At the HSE06@PBE level, AlInO3 (R3c) shows a theoretical lowest direct band-gap energy E<sub>dir</sub> of 4.037 eV.

According to DFT-PBE, Au<sub>4</sub>InSn (R3) has a near-Fermi-level density of states (DOS, window half-width ≈ 0.2 eV) of 0.290 states/eV per atom.

According to DFT-r2SCAN, Ag3AsS3 (R3c) (-3.6% biaxial strain in the (0001) plane, other dimensions held) has a hole effective mass (harmonic mean over directions) of 0.467 m0, an E<sub>strain</sub> of 16.03 meV atom⁻¹ and a mean in-plane stress (negative in compression) of -3.438 GPa.

According to DFT-PBEsol, wurtzite MgTe has a lowest Γ-point phonon frequency excluding acoustic modes (imaginary reported as negative) of 36.26 cm⁻¹.

According to PET-OMAD-S (machine-learned potential), Pt<sub>6</sub>BiSb (I4mm) (remark: without LO-TO splitting) has a maximum zone-center phonon frequency (no LO-TO splitting) of 163 cm⁻¹.

At the DFT-r2SCAN level, ordered ZrVGe<sub>0.5</sub>Si<sub>0.5</sub> (P4mm) shows a volume per atom of 16.6 Å³ per atom.

According to DFT-PBEsol, ordered Hg<sub>0.25</sub>Zn<sub>0.75</sub>S<sub>0.5</sub>Se<sub>0.5</sub> (P3m1) has a volume per atom of 22.3 Å³ per atom.

At the SevenNet-l3i5 (machine-learned potential) level, TiCrC2 (R-3m) (-0.8% biaxial strain in the (11-20) plane) shows a volume per atom of 9.2 Å³ per atom.

According to DFT (LDA), Pb<sub>6</sub>SiC<sub>5</sub> (Cm) (remark: doubtful: it includes the strain energy of another functional's geometry) has a formation energy per atom of 1.20 eV atom⁻¹.

At the DFT (LDA) level, RbLaZr2O6 (Amm2) (on the lattice of KLaZr2O6) shows a theoretical band gap E<sub>g</sub> of 3.02 eV.

According to SevenNet-0 (machine-learned potential), SrAl<sub>2</sub>SnO<sub>6</sub> (I-42m) (remark: without LO-TO splitting) has a maximum zone-center phonon frequency (no LO-TO splitting) of 725 cm⁻¹.

At the MACE-MPA-0+D3(BJ) (machine-learned potential) level, ilmenite CdSnO<sub>3</sub> (R-3) shows a formation energy per atom of -1.67 eV atom⁻¹.

According to DFT-PBE, HgZn<sub>2</sub>Sn<sub>3</sub>P<sub>6</sub> (P-4m2) (+2% (110) biaxial strain) has a cell length a of 4.085 Å, a c-axis length of 17.76 Å, a ρ<sub>calc</sub> of 4.896 g/cm³, a mean nearest-neighbour (NN) spacing of 2.497 Å, a minimum first-shell coordination distance d<sub>min</sub> of Zn of 2.423 Å and a maximum first-shell bond length around zinc of 2.424 Å.

At the PBE0@PBE level, WSSe (P-6m2) (+3% (0001) biaxial strain) shows a theoretical lowest direct band-gap energy E<sub>dir</sub> of 2.220 eV. In experiments on WSSe (alloy, P63/mmc), the optical gap is 1.77 eV (1 layer, micro-photoluminescence peak).

According to DFT-r2SCAN, NiZn<sub>2</sub>MoO<sub>6</sub> (R3) has a highest spin moment of any atom of 1.650 μB.

According to DFT-r2SCAN, 4H-SiC (+3% [0001] uniaxial strain, lateral dimensions fixed) has a hole effective mass (harmonic mean over directions) of 0.656 m0, an E<sub>strain</sub> of 15.87 meV atom⁻¹ and a longitudinal stress in uniaxial tension (+) or compression (−) of 16.00 GPa. In the lab, unstrained SiC (4H, P63mc) shows a hole mass of 1 m_e (300 K).

According to PET-OMat-S (machine-learned potential), RuFe (Cmmm) (at 16 GPa) has a volume per atom of 12.2 Å³ per atom.

At the DFT-PBEsol level, ZrTi2GeO8 (P2) (-1.5% uniaxial strain along [010]) shows a theoretical lowest direct band-gap energy E<sub>dir</sub> of 2.658 eV.

According to DFT-r2SCAN, an atomically thin sheet of Sn<sub>3</sub>Se<sub>4</sub>S<sub>2</sub> (uniaxial ΔL/L<sub>0</sub> = -2% along the in-plane direction orthogonal to a shortest lattice vector) has an ionization potential (IP) of 6.44 eV.

According to PET-MAD-S 1.6 (machine-learned potential), ZrTi<sub>2</sub>N<sub>3</sub> (I4/mmm) (-1% (001) biaxial strain) (remark: without LO-TO splitting) has a maximum zone-center phonon frequency (no LO-TO splitting) of 589 cm⁻¹.

According to PET-OMat-S (machine-learned potential), PbCdSSe (P6<sub>3</sub>mc) (uniaxial strain ∥ [0001]: -0.75%) has a volume per atom of 29.7 Å³ per atom.

According to DFT (LDA), Hf<sub>2</sub>CrN<sub>3</sub> (C2/m) (Immm ordering) has a magnetic moment of 0.35 μ_B/atom.

According to PET-MAD-S 1.6+D3(BJ) (machine-learned potential), HgZn3S4 (Pm) (at 1.5 GPa) has a volume per atom of 20.3 Å³ per atom.

According to SCAN, D022 TaAl<sub>3</sub> (I4/mmm) (at p = 16 GPa) has a near-Fermi-level density of states (DOS, window half-width ≈ 0.2 eV) of 0.105 states/eV per atom.

According to AM05, ordered CoCuIn<sub>0.5</sub>Ga<sub>0.5</sub> (P-6m2) has a theoretical band gap E<sub>g</sub> of 0.00 eV.

At the DFT-PBEsol level, Hf6C5 (C2/m) (+2.4% biaxial strain in the (001) plane) shows a volume per atom of 13.9 Å³ per atom.

At the DFT-PBE level, L12 Ni<sub>3</sub>Fe (Pm-3m) shows a magnetic moment of 1.20 μ_B/atom. When it is measured, the saturation moment per atom is 1.183 μB (magnetic induction).

At the MEAM (force field) level, MnCo<sub>4</sub>Ni<sub>3</sub> (P-4m2) (uniaxial strain ∥ [001]: +1%) shows a volume per atom of 11.2 Å³ per atom.

At the DFT-PBE level, InGa<sub>2</sub>SbAs<sub>2</sub> (P3m1) shows a G<sub>VRH</sub> of 28.93 GPa, a polycrystalline Young's modulus (Hill) of 72.70 GPa, a stiffness matrix element C11 of 91.74 GPa, a stiffness matrix element C12 of 31.24 GPa, a stiffness matrix element C13 of 24.61 GPa and a stiffness matrix element C33 of 103.8 GPa.

At the DFT-PBEsol level, Mo<sub>3</sub>Ni (Pm-3m) shows a ρ<sub>calc</sub> of 10.24 g/cm³, a mean nearest-neighbour (NN) spacing of 2.709 Å, a cell length a of 3.831 Å and an average distance from the Mo site to its 12 nearest neighbors of 2.709 Å.

According to DFT-PBE, YAlN<sub>2</sub> (P3m1) has an average electron effective mass of 0.30 m0.

At the DFT-PBEsol level, CsRbSCl<sub>6</sub> (I-4m2) shows a cell length a of 7.078 Å, a c-axis length of 10.01 Å, a ρ<sub>calc</sub> of 3.068 g/cm³ and a mean nearest-neighbour (NN) spacing of 2.589 Å.